{"compound": "MgCu2", "space_group": "Fd-3m", "method": "PET-MAD (a learned potential that was trained on r2SCAN), at its own relaxed structure and not DFT's", "ΔEf [eV/atom]": -0.1, "observed": "formation enthalpy = -33.55 kJ/mol (calorimetry)"}
{"compound": "MnP-type PtGe", "method": "revPBE", "a-axis length [Å]": 5.857, "lattice parameter b [Å]": 3.766, "unit-cell parameter c [Å]": 6.207, "observed": "a = 5.732, b = 3.701, c = 6.088 Å (diffraction, on the paper's own axes)"}
{"compound": "rock-salt CaSe", "space_group": "Fm-3m", "method": "PBE0", "a-axis length [Å]": 5.945, "observed": "a = 5.91 Å (host lattice for dilute Eu2+ doping)"}
{"compound": "RbFeMo2O8", "space_group": "P-3m1", "method": "revPBE+D3", "remark": "D3 may have made this false", "ΔEf [eV/atom]": -1.8}
{"compound": "L12 ScRh3", "method": "r2SCAN meta-GGA", "V/N [Å^3/atom]": 15, "observed": "volume = 14.93 Å³/atom (diffraction)"}
{"compound": "Na2In2GeSe6", "space_group": "Cc", "method": "HSE06+D3", "V/N [Å^3/atom]": 27, "observed": "volume = 28.33 Å³/atom (293 K, diffraction)"}
{"compound": "RbTbSe2", "space_group": "R-3m", "method": "r2SCAN meta-GGA", "a-axis length [Å]": 4.235, "unit-cell parameter c [Å]": 23.865, "observed": "a = 4.22, c = 23.631 Å (153 K, X-ray diffraction)"}
{"compound": "WCl4", "space_group": "C2/m", "method": "MS2", "theoretical band gap [eV]": 0.4}
{"compound": "B11 TiAu", "method": "DFT (PBE)", "a-axis length [Å]": 3.350, "unit-cell parameter c [Å]": 6.112, "observed": "a = 3.33 Å (TiCu type (B11), room-temperature phase)"}
{"compound": "cubic Si3N4", "method": "BLYP", "a-axis length [Å]": 7.841, "observed": "a = 7.8 Å (γ, powder, X-ray diffraction)"}
{"compound": "L12 FePt3", "space_group": "Pm-3m", "method": "B3LYP", "local spin moment on Fe [Bohr magnetons]": 3.73, "local spin moment on Pt [Bohr magnetons]": 0.55, "observed": "ordered moment = 3.3 μB (for Fe, neutron diffraction)"}
{"compound": "spinel MnFe2O4", "method": "revPBE+D3", "remark": "D3 may have made this false", "a-axis length [Å]": 8.420, "observed": "a = 8.5 Å (spinel, 293 K)"}
{"compound": "wurtz-stannite Cu2CdSiS4", "method": "DFT (PBEsol)", "a-axis length [Å]": 7.543, "lattice parameter b [Å]": 6.391, "unit-cell parameter c [Å]": 6.190, "observed": "a = 7.6, b = 6.48, c = 6.25 Å (diffraction, on the paper's own axes)"}
{"compound": "CsSCN", "space_group": "Pnma", "method": "revPBE+D3", "incompressibility [GPa]": 10, "observed": "bulk modulus = 13.2 GPa (adiabatic)"}
{"compound": "Fe2MnGa", "space_group": "Fm-3m", "method": "r2SCAN+rVV10", "local spin moment on Fe [Bohr magnetons]": 2.58, "local spin moment on Mn [Bohr magnetons]": 3.44}
{"compound": "monoclinic NiP2", "space_group": "C2/c", "method": "r2SCAN+D4", "a-axis length [Å]": 6.410, "lattice parameter b [Å]": 5.563, "unit-cell parameter c [Å]": 5.582, "β angle [degrees]": 119.28, "observed": "a = 6.374, b = 5.616, c = 5.629 Å (single crystal, 100 K, single-crystal X-ray diffraction, on the paper's own axes)"}
{"compound": "HgCl", "space_group": "I4/mmm", "method": "DFT (PBEsol)", "ΔEf [eV/atom]": -0.6, "observed": "formation enthalpy = -132.6 kJ/mol (tetragonal, 298 K)"}
{"compound": "B19 TiPd", "method": "vdW-DF-cx", "net spin moment [μB per atom]": 0.0}
{"compound": "2H-MoSe2", "method": "PBE0", "theoretical band gap [eV]": 2.6, "observed": "band gap = 1.1 eV (n-type)"}
{"compound": "orthorhombic OsB2", "space_group": "Pmmn", "method": "r2SCAN meta-GGA", "binding energy per atom relative to free atoms [eV/atom]": 7.07}
{"compound": "B1 KI", "method": "HSE06 hybrid DFT", "ε_inf": 2.67, "observed": "electronic permittivity = 2.7 (cubic)"}
{"compound": "Ruddlesden–Popper Sr3Ti2O7", "space_group": "I4/mmm", "method": "HSE06+D3", "ΔEf [eV/atom]": -3.3}
{"compound": "cubic perovskite RbCoF3", "method": "HSE06 hybrid DFT", "theoretical band gap [eV]": 5.1}
{"compound": "marcasite FeTe2", "space_group": "Pnnm", "system": "on the r2SCAN structure", "method": "CAM-B3LYP", "theoretical minimum vertical gap between the valence and conduction bands [eV]": 4.03}